First-principles data

Mg4InGa3 (space group P4/mmm)
functional: DFT (r2SCAN)
mean atomic volume: 19.8 Å^3/atom

K2ZrRe2N6 (space group C2/m)
functional: r2SCAN with spin–orbit coupling
valence-band spin splitting Δv: 0.00 meV
spin-splitting parameter α of the valence band: 0.00 eV Å
spin-orbit-induced spin splitting in the conduction band: 0.00 meV
spin-splitting coefficient αCB: 0.00 eV Å

vanadium(III) oxychloride (VOCl) (space group Pmmn, No. 59)
functional: r2SCAN+U+rVV10
C11: 145 GPa
C12: 43.7 GPa
C13: 16.3 GPa
C22: 187 GPa
C23: 17.6 GPa
C33: 34.0 GPa

NiMg30CuO32 (space group P4/mmm, No. 123)
functional: r2SCAN+U shifted to the HSE06 gap
refractive index extrapolated to infinite wavelength: 1.66
optical permittivity ε_opt: 2.75
RI at 589 nm: 1.67
Δn(λ → ∞): 0.006
optical birefringence at 589 nm: 0.007
reciprocal dispersive power: 72

CuMg5 (space group C2/m, No. 12)
functional: DFT (r2SCAN)
calculated E_gap: 0.00 eV

Pd5La2Ge2 (space group P4/mmm, No. 123)
functional: DFT (r2SCAN)
small-sphere absorption in water over the 400–700 nm range: 19 μm²/μm³
small-sphere absorption in water over the 700–1350 nm range: 5.3 μm²/μm³

Sc6CuSe3S2 (space group C2/m, No. 12)
functional: DFT (r2SCAN)
real part of the dielectric function at 633 nm: -1.3
optical dielectric constant (imaginary part, 633 nm): 8.2

PdMgBa6 (space group Amm2, No. 38)
functional: DFT (r2SCAN)
G: 5.1 GPa
modulus of elasticity: 13.1 GPa
Poisson ratio (ν): 0.29
density: 3.78 g/cm^3
bulk modulus B: 10.3 GPa
universal anisotropy index (5G_V/GR + KV/KR − 6): 1.5

VLi2RbS4 (space group Ama2, No. 40)
functional: r2SCAN+rVV10
electron effective mass m*: 3.00 mₑ

Li3Nd2(BO3)3 (space group P21/c)
functional: DFT (r2SCAN)
mean atomic volume: 10.3 Å^3/atom
expt.: volume = 10.29 Å³/atom (diffraction)

WUTlO6 (space group Imma, No. 74)
functional: hybrid DFT (HSE06)
magnitude of the largest U magnetic moment within atomic spheres: 0.89 μ_B

CaCd2Sb2 (space group P-3m1)
functional: r2SCAN+rVV10
shortest Cd–Sb bond length: 2.87 Å
shortest Ca–Sb bond length: 3.23 Å

Sn8PdCa4 (space group Pmm2, No. 25)
functional: DFT (r2SCAN)
N(EF) including spin-orbit coupling: 0.50 per eV per atom

Ba2RuH6 (space group Fm-3m)
functional: DFT (r2SCAN)
E(VB) − E(VB−1): 0.00 eV

RbAgC2 (space group P4/mmm)
functional: DFT (r2SCAN)
E(VB) − E(VB−1): 0.00 eV

PaCoBiO5 (space group C2/c, No. 15)
functional: r2SCAN+U
me* (DOS): 3.8 mₑ
conduction band effective density of states Nc at 300 K: 1.9e+20 per cm³
energy difference from the first conduction band to the next with the same spin: 0.10 eV
mh*: 15 mₑ
mdh*: 11 mₑ
effective density of states in the valence band at 300 K: 9e+20 per cm³

Al2Ir3Y (space group P6/mmm, No. 191)
functional: DFT (r2SCAN)
principal component of the electric field gradient at the yttrium site: 4.26 ×10²¹ V/m²
Y quadrupolar asymmetry parameter ηQ: 0.00
principal component of the electric field gradient at the aluminum site: -3.00 ×10²¹ V/m²
Al quadrupolar asymmetry parameter ηQ: 0.00
Al NQCC (absolute value): 10.6 MHz
highest zero-field quadrupole resonance frequency of the Al nuclei: 3.19 MHz

Ru5V2Ge (space group Pbam, No. 55)
functional: DFT (r2SCAN)
average Bader charge of V: 1.21 e
average Bader charge of Ru: -0.52 e
average Bader charge of Ge: 0.18 e

InSc4C2S (space group P-6m2, No. 187)
functional: DFT (r2SCAN)
C11: 222 GPa
C12: 61.5 GPa
C13: 40.4 GPa
C33: 219 GPa
C44: 57.5 GPa

ordered Sr0.5Ca0.5Pd (space group P4/mmm, No. 123)
functional: DFT (r2SCAN)
plasma frequency: 3.55 eV
root-mean-square Fermi velocity: 5.74 ×10⁵ m/s
λ × ρ0: 25.7 ×10⁻¹⁶ Ω m²
minimum plasma frequency: 3.07 eV
plasma frequency along the direction where it is highest: 3.77 eV
best-axis ρλ: 24.6 ×10⁻¹⁶ Ω m²

ReAgCl6 (space group R-3, No. 148)
functional: DFT (r2SCAN)
magnetic moment per atom: 0.25 Bohr magnetons per atom

Ga7ZnAg3 (space group C2/m, No. 12)
functional: DFT (r2SCAN)
ρλ product along the least favorable axis: 15.4 ×10⁻¹⁶ Ω m²

yttrium hafnate pyrochlore
functional: DFT (r2SCAN)
average Bader charge of Y: 2.29 e
average Bader charge of Hf: 2.72 e
average Bader charge of O: -1.43 e

MgPd2PtB (space group P4/mmm)
functional: DFT (r2SCAN)
interband contribution to ε2 at 3 eV: 9.1
interband contribution to ε2 at 5 eV: 4.7

CaCu5-type lanthanum pentanickel
functional: DFT (r2SCAN)
heat of formation: -0.23 eV/atom
expt.: formation enthalpy = -158.9 kJ/mol (CaCu5 type)

Mn8La7CaO24 (space group Pm-3m, No. 221)
functional: r2SCAN+U
magnetic moment per atom: 0.78 Bohr magnetons per atom

Be7Rh5 (space group Immm, No. 71)
functional: DFT (r2SCAN)
unscreened intraband plasma energy: 5.26 eV
lowest of the three principal unscreened plasma energies: 4.68 eV
energy of the lowest plasmon mode: 23.50 eV
fraction of incident sunlight absorbed by an opaque specimen: 41 %
light transmittance τv of a 10 nm layer: 24 %
width of the hyperbolic frequency range: 0.00 eV

Tm3Sb (space group P42/n)
functional: r2SCAN+rVV10
principal component of the electric field gradient at the antimony site: -2.80 ×10²¹ V/m²
Sb quadrupolar asymmetry parameter ηQ: 0.30
Sb NQCC (absolute value): 36.8 MHz
highest zero-field quadrupole resonance frequency of the Sb nuclei: 10.9 MHz

UNiPb2S5 (space group Cmc21, No. 36)
functional: DFT (r2SCAN)
⟨V_Bader⟩(Pb): 24.3 Å³
⟨V_Bader⟩(Ni): 12.5 Å³
⟨V_Bader⟩(U): 18.8 Å³
⟨V_Bader⟩(S): 26.4 Å³

Cr2Ni3O8 (space group C2221, No. 20)
functional: r2SCAN+U
effective density of states in the valence band at 300 K: 1.7e+20 per cm³
energy separation to the next valence band of the same spin: 0.10 eV
energy offset to the valence-band maximum of the other spin channel: 1.26 eV

MnCuSr3O6 (space group C2/c, No. 15)
functional: r2SCAN+U shifted to the HSE06 gap
direct-transition absorption onset at α = 1 × 10⁴ cm⁻¹: 3.77 eV
calculated excess of the optical onset over the energy gap: 0.14 eV
direct-transition absorption onset at α = 10 × 10⁴ cm⁻¹: 3.77 eV
α_dir(589 nm): 0.00 per μm
limiting efficiency of a 0.5-micrometre-thick solar cell based on the direct absorption spectrum: 0.2 %

V2PuBaO8 (space group C2/m, No. 12)
functional: DFT (r2SCAN)
me* (DOS): 20 mₑ
conduction band effective density of states Nc at 300 K: 2.2e+21 per cm³
energy difference from the first conduction band to the next with the same spin: 0.34 eV
energy of the opposite-spin conduction band minimum above the CBM: 0.91 eV
mh*: 12 mₑ
mdh*: 10 mₑ